Computed values

crystal; symmetry; case; functional; remark; result; experiment
SnGeSi8; Cm; -; PET-OMat-S (machine-learned potential); -; atomic volume 22.0 Å3/atom; -
Cu₂FeSiSe₄; No. 42; -; r²SCAN; doubtful: it includes the strain energy of another functional's geometry; ΔE_f -0.37 eV/atom; -
stishovite (silica); -; -; PBE0@PBE; -; theoretical minimum direct energy gap 8.256 eV; optical gap = 8.75 eV (single crystal, 290 K, optical absorption threshold)
anhydrite (calcium sulfate); -; +1.6% strain along the [100] axis, no transverse cell relaxation; HSE06; -; theoretical minimum direct energy gap 8.506 eV; -
Ag2Pt3Zn; P4/mmm; -; HSE06; without LO-TO splitting; ω_max(Γ) 215 cm^-1; -
BaScPd₂Ga₂; No. 164; -; optB88-vdW; -; ΔE_f -0.79 eV/atom; -
BaMgO₂; No. 129; -; PET-OMat-S (machine-learned potential); -; lowest optical phonon frequency at Γ (imaginary shown as negative) 76.73 cm^-1; -
CaSb₂S₃O; No. 8; -; SevenNet-0 (machine-learned potential); -; ΔE_f -0.97 eV/atom; -
Li₃CuCl₄; No. 121; -; PET-OMat-S (machine-learned potential); without LO-TO splitting; ω_max(Γ) 365 cm^-1; -
K₃ScBr₆; No. 12; -; r2SCAN+D3(BJ)-ATM; -; "one-third of the trace of the high-frequency dielectric tensor 2.816; mean long-wavelength refractive index 1.678"; -
Nb2MoW; Ama2; -; PBEsol; -; "mean density of states in a window of roughly ±0.4 eV centred on E_F 0.964 states/eV per atom; G_VRH 43.63 GPa; isotropic Young's modulus in the Voigt–Reuss–Hill (VRH) scheme 123.2 GPa; maximum phonon frequency at Γ (simulation cell) 265.8 cm^-1; mixing energy relative to Nb₃W and Mo₃W in the Pm3̄n structure -19.29 meV/atom; ν_H 0.412"; -
Mg₂SiTe₃Se; No. 8; -; HLE16; -; "one-third of the trace of the high-frequency dielectric tensor 4.711; mean long-wavelength refractive index 2.171"; -
Al2NP; P3m1; +1% biaxial strain in the (0001) plane; r²SCAN; -; lowest optical phonon frequency at Γ (imaginary shown as negative) 90.01 cm^-1; -
Al5P2As2Sb; R3m; -; MACE-MPA-0 (machine-learned potential); -; ΔE_f -0.44 eV/atom; -
Ta₃C₂P; No. 194; -; PBEsol; -; "e-ph resistivity at 300 K (I ∥ ab) 64.00 μΩ-cm; c-axis electron-phonon resistivity at 300 K 29.37 μΩ-cm; EPC constant λ 0.721; electron MFP at 300 K 3.415 nm"; -
InGa₃NP₂As; No. 25; -; r²SCAN; -; atomic volume 19.5 Å3/atom; -
LaSiAl₃; No. 107; -; HSE06; -; lowest optical phonon frequency at Γ (imaginary shown as negative) 120.3 cm^-1; -
Sc₆HfZrCu₄; No. 139; -; r²SCAN; -; "density ρ 5.743 g/cm3; mean nearest-neighbor separation 2.869 Å; cell length a 4.553 Å; c 22.14 Å; average distance from Hf to its 12 nearest neighbors 3.216 Å; average distance from Zr to its 12 nearest neighbors 3.216 Å"; -
LiNbOsSn; No. 216; -; r²SCAN; -; "lowest optical phonon frequency at Γ (imaginary shown as negative) 173.9 cm^-1; one-third of the trace of the high-frequency dielectric tensor 22.59; mean long-wavelength refractive index 4.753; n_e − n_o 0.000"; -
CaAgI₂Br; No. 5; -; HSE06; -; bulk modulus B 21 GPa; -
LiNbO3-type MgTiO3; R3c; +2% biaxial strain in the (10-10) plane; HSE06; -; theoretical band gap E_g 5.10 eV; unstrained MgTiO3 (R-3): band gap = 3.7 eV (298 K)
Na₂CuNbS₄; No. 121; -; HSEsol; -; theoretical band gap E_g 1.83 eV; -
4H-silicon carbide; -; at a pressure of 10 GPa; PBEsol; -; "lowest optical phonon frequency at Γ (imaginary shown as negative) 187.9 cm^-1; mean κ_lat (T = 300 K) 551.7 W m-1 K-1; phonon thermal conductivity perpendicular to the c-axis at 300 K 588.3 W m-1 K-1; c-axis component of the lattice thermal conductivity tensor at 300 K 478.5 W m-1 K-1; mean κ_lat of the monoisotopic crystal at T = 300 K 635.1 W m-1 K-1"; SiC (4H, P63mc) at ambient pressure: thermal conductivity = 5 W/(cm K), thermal conductivity = 471 W/(m K) (single crystal, in the basal plane, 300 K, semi-insulating), thermal conductivity = 324 W/(m K) (single crystal, along c, 300 K, semi-insulating)
V₃In; No. 223; -; r²SCAN; -; "density ρ 7.367 g/cm3; mean nearest-neighbor separation 2.544 Å; cell length a 4.941 Å; average In-site bond length (12 nearest neighbors) 2.762 Å"; -